NbSeF9 (R3): calculated and measured properties

Density: calculated: r²SCAN+rVV10 3.52 g/cm³ | experiment: 3.15 g/cm³ (single crystal, X-ray density, X-ray diffraction)
Volume: calculated: r²SCAN+rVV10 14.71 Å³/atom | experiment: 16.45 Å³/atom (diffraction)